Task: estimate the GGA-PBE result for L12 Pt3Mn.
Answer: volume 15.1 Å³/atom
Experiment gives it a volume of 14.80 Å³/atom (diffraction).

Q: What does PET-MAD-S 1.6 (machine-learned potential) give for tetragonal Ba2SrTi3O9 (space group P4mm, #99) (+0.8% biaxial strain parallel to (001))?
A: The energy relative to the unstrained cell is 1.527 meV/atom and the mean in-plane stress, positive in tension is 2.417 GPa.

Q: What does LDA give for pyrite-type PdS2?
A: The bulk modulus is 127 GPa.

Q: What does GFN1-xTB (tight binding) give for monoclinic GeSi4C5 (space group Cm, #8) (remark: without LO-TO splitting)?
A: The highest zone-center phonon frequency is 743 cm-1.

Task: estimate the r²SCAN result for stannite Cu2CoSiS4 (+1.6% biaxial strain parallel to (001)).
Answer: net magnetic moment 0.00 μB/atom

Task: estimate the PBE+U result for Ruddlesden-Popper Eu3Ti2O7.
Answer: largest spin moment on one atom 6.700 μB

Q: What does r²SCAN give for monoclinic Nb2TiWO8 (space group Cm, #8)?
A: The volume is 12.7 Å³/atom.

Task: estimate the GW (G₀W₀@PBE) result for trigonal Cu2GaAlO4 (space group P-3m1, #164) (+3% biaxial strain parallel to (0001)).
Answer: calculated band gap 2.27 eV
Measurements on unstrained CuAl0.5Ga0.5O2 (alloy, R-3m) find a band gap of 2.84 eV (optical absorption).